First-principles data

1. Mg6Tl2N (Fm-3m): PET-OMat-S (machine-learned potential) V/N 20 Å³/atom
2. Rb2NiO2 (I4/mmm): GGA-PBEsol V/N 22 Å³/atom; vs experiment: volume 22.82 Å³/atom (diffraction)
3. CaTaVO6 (Cm): GGA-PBEsol (remark: doubtful) V/N 16 Å³/atom
4. zincblende BeSe (F-43m), P = 10 GPa: GFN1-xTB (tight binding) V/N 16 Å³/atom
5. Rb2YBiTe4 (P2/m): PET-OMat-S (machine-learned potential) V/N 39 Å³/atom
6. Ta2PdRh3Al2 (I4mm): PET-OMAD-S (machine-learned potential) V/N 14 Å³/atom
7. ordered HfTa0.5Nb0.5Si0.5Ge0.5 (C2/c): r²SCAN V/N 18 Å³/atom
8. cubic Hf3N4 (I-43d), uniaxially strained by +3% along [110]: HISS V/N 11 Å³/atom; vs experiment: unstrained Hf3N4 (I-43d): volume 10.75 Å³/atom (diffraction)
9. TlKCl2 (R-3m): r²SCAN V/N 32 Å³/atom
10. BaMgAl3 (I-4m2), uniaxially strained by -1% along [100]: MS-PBEl V/N 25 Å³/atom
11. BaHfS3 (R-3c): MACE-MPA-0 (machine-learned potential) V/N 25 Å³/atom
12. ordered LaCuGe0.5Si0.5 (P4mm): r²SCAN V/N 21 Å³/atom
13. SnSiGe2 (Pmm2), -1.6% uniaxial strain along [100]: PET-OMat-S (machine-learned potential) V/N 26 Å³/atom
14. Ba2AgAuSb2 (Pc), uniaxially strained by +1% along [100]: GGA-PBEsol V/N 31 Å³/atom
15. Ba2Ca2SbTe2Cl (I4/mmm): GGA-PBEsol V/N 36 Å³/atom
16. ZrRuN (P4/nmm): r2SCAN-L V/N 13 Å³/atom
17. ordered Sr0.5Ca0.5Rh2Sn2 (Cmmm), uniaxially strained by +1.5% along [001]: r²SCAN V/N 22 Å³/atom
18. TaAs2 (P-1): MACE-MPA-0 (machine-learned potential) V/N 18 Å³/atom
19. Na4Ni3Pd3 (Cm): GGA-PBEsol V/N 19 Å³/atom
20. HgZn2SeTe2 (Imm2): r²SCAN V/N 29 Å³/atom
21. Ta8Al (I4/mmm), (001) plane strained biaxially by +0.5%: GGA-PBEsol V/N 18 Å³/atom
22. Zr2PdSb3 (P-4m2): optB88-vdW V/N 23 Å³/atom
23. Sr2LuWO6 (C2/m): HSE12 V/N 14 Å³/atom
24. Mg5HgS2Se2Te2 (P1): GGA-PBEsol V/N 27 Å³/atom
25. VSi2 (Fddd), (100) plane strained biaxially by -1%: r²SCAN V/N 12 Å³/atom; vs experiment: unstrained VSi2 (P6422): volume 12.82 Å³/atom (diffraction)
26. SrLiBi (P-6m2): r2SCAN+SOC V/N 30 Å³/atom
27. LaLuO3 (Pnma): PET-OMat-S (machine-learned potential) V/N 15 Å³/atom
28. Ta2W4Ti (R-3m): PET-MAD-S 1.6 (machine-learned potential) V/N 17 Å³/atom
29. Ba2InPO6 (Fm-3m), +2.25% biaxial strain in the (001) plane: PET-OMat-S (machine-learned potential) V/N 13 Å³/atom
30. Pt8Ga (I4/mmm): GGA-PBEsol V/N 15 Å³/atom
31. Sr2PdAgN (P4/mmm): r²SCAN V/N 22 Å³/atom
32. ordered Ac2Se1.5S0.5Te (Cm): r²SCAN V/N 36 Å³/atom